First-principles data

Cd5Zn3Te8 (cadmium zinc telluride) (Cm) was studied in Stillinger-Weber (force field), where its G_Hill equals 20.37 GPa, its Young's modulus (Voigt–Reuss–Hill average) equals 53.35 GPa, its isotropic Poisson ratio (VRH) equals 0.309, its longitudinal sound velocity v_l (polycrystalline) equals 3.562 km s⁻¹, its polycrystalline transverse sound velocity equals 1.872 km s⁻¹ and its Debye temperature from elastic wave velocities equals 196.8 K. Within PET-OMat-S (machine-learned potential), LaInNi2O6 (lanthanum indium nickel oxide) (R3) is found to have a G_Hill of 52.37 GPa, a Young's modulus (Voigt–Reuss–Hill average) of 137.1 GPa, a C11 of 214.8 GPa, a C12 of 107.5 GPa, a C13 of 77.86 GPa and a C33 of 148.5 GPa. In2GaPAs2 (I-4m2) was studied in GGA-PBE (remark: doubtful), where its G_Hill equals 29.51 GPa, its Young's modulus (Voigt–Reuss–Hill average) equals 75.16 GPa, its C11 equals 97.51 GPa, its C12 equals 26.41 GPa, its C13 equals 41.35 GPa and its C33 equals 84.98 GPa. TaCrC2 (tantalum chromium carbide) (P4/mmm) was studied in PET-OMat-S (machine-learned potential), where its G_Hill equals 156.7 GPa, its Young's modulus (Voigt–Reuss–Hill average) equals 387.3 GPa, its C11 equals 444.4 GPa, its C12 equals 190.0 GPa, its C13 equals 96.67 GPa and its C33 equals 544.2 GPa. chalcopyrite LiInTe2 (I-42d) was studied in PET-OMat-S (machine-learned potential), where its G_Hill equals 8.84 GPa, its Young's modulus (Voigt–Reuss–Hill average) equals 23.47 GPa, its C11 equals 28.37 GPa, its C12 equals 17.74 GPa, its C13 equals 19.88 GPa and its C33 equals 33.96 GPa. Within SevenNet-0 (machine-learned potential), intermetallic Pd2CoNi (P-6m2) is found to have a G_Hill of 48.33 GPa, a Young's modulus (Voigt–Reuss–Hill average) of 131.4 GPa, a C11 of 213.4 GPa, a C12 of 126.1 GPa, a C13 of 112.1 GPa and a C33 of 287.8 GPa. Measurements on W (Im-3m) find a shear modulus of 161 GPa (polycrystal, 293 K), a Young's modulus of 387 GPa (bcc alpha-W, surface Brillouin spectroscopy), a C11 of 501 GPa (cubic, single crystal, 293 K), a C12 of 207 GPa (single crystal), a C44 of 151.4 GPa (bcc, single crystal, 298 K) and a Poisson's ratio of 0.28 (wire). alpha-tungsten was studied in GFN1-xTB (tight binding), where its G_Hill equals 140.6 GPa, its Young's modulus (Voigt–Reuss–Hill average) equals 361.8 GPa, its C11 equals 424.7 GPa, its C12 equals 212.7 GPa, its C44 equals 169.8 GPa and its isotropic Poisson ratio (VRH) equals 0.287. Ru2Co2PdNi3 (Pmm2) was studied in PET-OMat-S (machine-learned potential), where its G_Hill equals 86.96 GPa, its Young's modulus (Voigt–Reuss–Hill average) equals 226.4 GPa, its isotropic Poisson ratio (VRH) equals 0.302, its longitudinal sound velocity v_l (polycrystalline) equals 5.481 km s⁻¹, its polycrystalline transverse sound velocity equals 2.922 km s⁻¹ and its Debye temperature from elastic wave velocities equals 421.3 K. Experimentally, InSb (F-43m) has a shear modulus of 23 GPa (isotropic average). Experimentally, InSb (zincblende, F-43m) has a Young's modulus of 61.9 GPa (isotropic polycrystal average). Within GGA-PBE, wurtzite InSb (P63mc) (remark: doubtful) is found to have a G_Hill of 18.74 GPa, a Young's modulus (Voigt–Reuss–Hill average) of 48.25 GPa, a C11 of 64.77 GPa, a C12 of 28.78 GPa, a C13 of 18.95 GPa and a C33 of 77.84 GPa. Within PET-OMAD-S (machine-learned potential), Ga3Al2Sb4As (R3m) is found to have a G_Hill of 27.98 GPa, a Young's modulus (Voigt–Reuss–Hill average) of 71.04 GPa, a C11 of 92.81 GPa, a C12 of 32.03 GPa, a C13 of 27.54 GPa and a C33 of 102.7 GPa. Ce2SnO6 (P-3m1) was studied in MACE-MPA-0+D3(BJ) (machine-learned potential), where its G_Hill equals 67.03 GPa, its Young's modulus (Voigt–Reuss–Hill average) equals 179.3 GPa, its C11 equals 264.5 GPa, its C12 equals 128.6 GPa, its C13 equals 157.6 GPa and its C33 equals 241.2 GPa. Within SevenNet-0 (machine-learned potential), Mg3ZnO4 (magnesium zinc oxide) (Pm-3m) is found to have a G_Hill of 81.50 GPa, a Young's modulus (Voigt–Reuss–Hill average) of 206.8 GPa, a C11 of 234.8 GPa, a C12 of 106.4 GPa, a C44 of 95.60 GPa and an isotropic Poisson ratio (VRH) of 0.269. Within SevenNet-0 (machine-learned potential), intermetallic PtPdAu2 (P2/m) is found to have a G_Hill of 26.54 GPa, a Young's modulus (Voigt–Reuss–Hill average) of 75.57 GPa, an isotropic Poisson ratio (VRH) of 0.424, a longitudinal sound velocity v_l (polycrystalline) of 3.414 km s⁻¹, a polycrystalline transverse sound velocity of 1.243 km s⁻¹ and a Debye temperature from elastic wave velocities of 164.1 K. Within MACE-MPA-0 (machine-learned potential), Li2Sc2SiGe3O12 (P1) is found to have a G_Hill of 43.07 GPa, a Young's modulus (Voigt–Reuss–Hill average) of 113.2 GPa, an isotropic Poisson ratio (VRH) of 0.314, a longitudinal sound velocity v_l (polycrystalline) of 6.589 km s⁻¹, a polycrystalline transverse sound velocity of 3.431 km s⁻¹ and a Debye temperature from elastic wave velocities of 495.2 K. Ta2TiVGe4 (tantalum titanium vanadium germanide) (P2/m) was studied in PET-OMat-S (machine-learned potential), where its G_Hill equals 40.83 GPa and its Young's modulus (Voigt–Reuss–Hill average) equals 111.8 GPa. When TiTa5C6 (alloy, Fm-3m) is measured, the Young's modulus is 544 GPa. Within PET-OMat-S (machine-learned potential), TiTa5C6 (P-3m1) is found to have a G_Hill of 180.2 GPa, a Young's modulus (Voigt–Reuss–Hill average) of 451.4 GPa, a C11 of 536.5 GPa, a C12 of 176.5 GPa, a C13 of 204.1 GPa and a C33 of 494.4 GPa. Sc3AlN4 (scandium aluminum nitride) (P3m1) (on the lattice of In3AlN4) was studied in GGA-PBE, where its G_Hill equals 57.03 GPa, its Young's modulus (Voigt–Reuss–Hill average) equals 145.3 GPa, its C11 equals 195.9 GPa, its C12 equals 73.81 GPa and its C13 equals 66.12 GPa. In experiments on unstrained InP (F-43m), the shear modulus is 34 GPa and the Young's modulus is 89 GPa. Within GGA-PBE, indium phosphide (P63mc) (on the lattice of InAs) (remark: doubtful) is found to have a G_Hill of 26.90 GPa, a Young's modulus (Voigt–Reuss–Hill average) of 63.29 GPa, a C11 of 71.33 GPa, a C12 of 17.47 GPa, a C13 of 8.74 GPa and a C33 of 80.71 GPa. Within PET-MAD-S 1.6 (machine-learned potential), ZnSiPAs (R3m) is found to have a G_Hill of 38.85 GPa, a Young's modulus (Voigt–Reuss–Hill average) of 98.77 GPa, a C11 of 126.1 GPa, a C12 of 53.61 GPa, a C13 of 34.93 GPa and a C33 of 147.9 GPa. Cs2PbCl3I3 (R3m) was studied in SevenNet-l3i5+D3(BJ) (machine-learned potential), where its G_Hill equals 3.88 GPa, its Young's modulus (Voigt–Reuss–Hill average) equals 10.58 GPa, its C11 equals 19.16 GPa, its C12 equals 10.95 GPa, its C13 equals 8.46 GPa and its C33 equals 20.42 GPa. CdZnGeO4 (Imma) was studied in SevenNet-0 (machine-learned potential), where its G_Hill equals 49.17 GPa and its Young's modulus (Voigt–Reuss–Hill average) equals 131.2 GPa. In the lab, Si (Fd-3m) shows a shear modulus of 64.1 GPa, a Young's modulus of 165 GPa (bulk), a Poisson's ratio of 0.223, a microindentation hardness of 1150 kgf/mm² and a longitudinal speed of sound of 8.43 km/s (approximate). Within DFT-LDA, hexagonal diamond silicon is found to have a G_Hill of 62.05 GPa, a Young's modulus (Voigt–Reuss–Hill average) of 152.5 GPa, an isotropic Poisson ratio (VRH) of 0.229, an empirical Vickers hardness estimate of 9.369 GPa and a longitudinal sound velocity v_l (polycrystalline) of 8.663 km s⁻¹. Cu2CdO4 (copper cadmium oxide) (I41/amd) was studied in SevenNet-0 (machine-learned potential), where its G_Hill equals 11.15 GPa, its Young's modulus (Voigt–Reuss–Hill average) equals 31.10 GPa, its C11 equals 130.1 GPa, its C12 equals 32.26 GPa, its C13 equals 28.43 GPa and its C33 equals 50.09 GPa. Within MACE-MPA-0 (machine-learned potential), W4MoN5 (tungsten molybdenum nitride) (P-6m2) is found to have a G_Hill of 211.1 GPa, a Young's modulus (Voigt–Reuss–Hill average) of 551.6 GPa, a C11 of 759.9 GPa, a C12 of 392.1 GPa, a C13 of 257.6 GPa and a C33 of 952.5 GPa.